Calculated properties

| Formula | Symmetry | Theory | Volume [Å³/atom] | experiment |
|---|---|---|---|---|
| K2ZnSb2Te5 | P21/m | HSEsol | 34.8 | - |
| copper monoiodide (CuI) | No. 84 | DFT (r2SCAN) | 30.4 | CuI (F-43m): volume = 29.08 Å³/atom (diffraction) |
| Y2NiSnSe6 | P21/c | DFT (r2SCAN) | 22.8 | - |
| CuMn(CO3)2 | C2/m | r2SCAN+U | 11.6 | - |